DFT (r2SCAN) gives WMo$_{3}$N$_{2}$ (space group #8) (-1.5% (001) biaxial strain) a cell volume per atom of 11.9 A^3/atom.
DFT (PBE) gives NbSiC$_{2}$ (space group #160) (ε = +1.5% along [1$\bar{1}$00], all other strain components zero) a density of states within about 0.2 eV of the Fermi energy of 0.445 states/eV per atom and an average v$_{F}$ of 3.502 10⁵ m/s.
MACE-MPA-0 (machine-learned potential) gives Zr$_{3}$Ta$_{2}$Si$_{3}$ (space group #193) a softest optical mode frequency at q = 0 (negative if unstable) of 76.33 cm^-1.
WC gives PtInSn (space group P4/mmm) a density of states within about 0.4 eV of the Fermi energy of 0.334 states/eV per atom.
PET-OMAD-S (machine-learned potential) gives Ga4PBi2Sb (space group I-42m) (remark: without LO-TO splitting) a highest optical phonon frequency at Γ of 314 cm^-1.
DFT (PBEsol) gives B2 TiAl (space group #221) a cell volume per atom of 15.7 A^3/atom.
MACE-MPA-0 (machine-learned potential) gives Pb$_{2}$CuO$_{2}$Br (space group #166) (remark: without LO-TO splitting) a highest optical phonon frequency at Γ of 631 cm^-1.
MACE-MPA-0 (machine-learned potential) gives FeCr$_{2}$S$_{2}$Se$_{2}$ (space group #12) (+1.6% (001) biaxial strain) an elastic strain energy of 2.662 meV atom⁻¹ and a mean in-plane normal stress in the tension-positive convention of 1.497 GPa.
rev-vdW-DF2 predicts that CuSn$_{3}$O$_{4}$ (space group #99) has a density of states within about 0.2 eV of the Fermi energy of 0.216 states/eV per atom.
hybrid DFT (HSE06) predicts that ScYAl2O6 (space group P-3m1) has a calculated energy band gap of 5.51 eV.
DFT (r2SCAN) predicts that Pb2NCl (space group R-3m) (at 1 GPa) has a density of states within about 0.2 eV of the Fermi energy of 0.092 states/eV per atom.
DFT (r2SCAN) predicts that a freestanding sheet of MoSSe (biaxial in-plane strain ε = -2%) has an average nearest-neighbor distance ⟨d$_{NN}$⟩ of 2.432 angstrom, an out-of-plane distance between the outermost atoms of 3.398 angstrom, a smallest first-neighbour distance of selenium of 2.514 angstrom and a maximum first-shell bond length around selenium of 2.520 angstrom.
EAM (force field) gives L10 PtPd a cell volume per atom of 14.7 A^3/atom.
DFT (PBE) predicts that WMoCuAl$_{5}$ (space group #123) (-1.6% (001) biaxial strain) (remark: doubtful) has a density of states within about 0.2 eV of the Fermi energy of 0.128 states/eV per atom and a mean in-plane normal stress in the tension-positive convention of -6.328 GPa.
DFT (PBEsol) gives SrMn$_{4}$O$_{8}$ (space group #166) an E$_{form}$ of -2.01 eV atom⁻¹.
PBE+D3(BJ) predicts that AlB$_{7}$N$_{8}$ (space group #35) (uniaxial [001] strain of -2%) has a cell volume per atom of 9.3 A^3/atom.
DFT (PBE) predicts that YLaSiGeO$_{7}$ (space group #1) (+3.6% (010) biaxial strain) has a hole conductivity effective mass (directional harmonic mean) of 2.821 m_e.
PET-OMat-S (machine-learned potential) gives ZnHfF$_{6}$ (space group #225) (-2.4% (110) biaxial strain) an elastic strain energy of 7.777 meV atom⁻¹ and a mean in-plane normal stress in the tension-positive convention of -3.219 GPa.
Experimentally, unstrained BaCu3O4 (Cmmm) has a volume of 14.80 Å³/atom (diffraction). PET-OMat-S (machine-learned potential) predicts that BaCu$_{3}$O$_{4}$ (space group #65) (+1% (001) biaxial strain) has a cell volume per atom of 15.7 A^3/atom.
DFT (PBEsol) gives GeSSe (space group #7) a calculated energy band gap of 1.76 eV.
vdW-DF predicts that a freestanding sheet of MoO$_{3}$ has an ionization potential of 8.36 eV.
vdW-DF gives Ni$_{2}$InAl$_{3}$ (space group #42) a cell volume per atom of 16.4 A^3/atom.
GLLB-SC predicts that defect chalcopyrite ZnGa$_{2}$S$_{4}$ has an electron effective mass of 0.25 m_e.
DFT-LDA gives Sn$_{4}$Se$_{5}$S$_{3}$ (space group #8) a calculated energy band gap of 0.53 eV.
DFT-LDA gives α-quartz GeO$_{2}$ (space group #154) an electron effective mass of 0.39 m_e.
Experiment gives unstrained YAlO3 (phase not stated) a static permittivity of 16 (77 K, at 10 GHz). DFT (PBEsol) predicts that YAlO3 (space group R32) (-3% uniaxial strain along [0001], other dimensions held) has a low-frequency dielectric constant of 18.1.
Measurements on P2S3 (phase not stated) find a formation enthalpy of -80 kJ/mol. DFT (PBE) gives P$_{2}$S$_{3}$ (space group #12) (remark: doubtful: it includes the strain energy of another functional's geometry) an E$_{form}$ of 0.01 eV atom⁻¹.
In experiments on SiC (α, P63mc), the electron mass is 0.6 m_e (averaged effective mass). DFT (PBEsol) predicts that 14H-SiC (space group P3m1) has an electron effective mass of 0.45 m_e.
In experiments on unstrained NaCl (cubic, Fm-3m), the electronic permittivity is 2.25. In experiments on unstrained NaCl (rock salt, Fm-3m), the refractive index is 1.54 (at 2000 nm). PBE+D3 gives B1 NaCl (uniaxial [111] strain of +1.5%) a softest optical mode frequency at q = 0 (negative if unstable) of 146.8 cm^-1, a relative permittivity ε$_{r}$ (electronic contribution, averaged over directions) of 2.496, a static refractive index n(0) averaged over directions of 1.580 and an optical anisotropy Δn (n$_{e}$ − n$_{o}$) of 0.003.
DFT (r2SCAN) predicts that B2 CaTl (applied [001]–[110] shear of +3.38%) has a density of states within about 0.2 eV of the Fermi energy of 0.452 states/eV per atom, an average v$_{F}$ of 9.987 10⁵ m/s, an elastic strain energy of 3.329 meV atom⁻¹ and a stress in shear of 1.099 GPa.
DFT (PBE) predicts that SnSiO$_{4}$ (space group #5) (uniaxial [100] strain of -1%) has an elastic strain energy of 0.359 meV atom⁻¹ and a σ (uniaxial, tension positive) of -0.362 GPa.
DFT-LDA gives Al$_{3}$B$_{5}$As$_{8}$ (space group #6) (at 6 GPa) a density of states within about 0.4 eV of the Fermi energy of 0.222 states/eV per atom.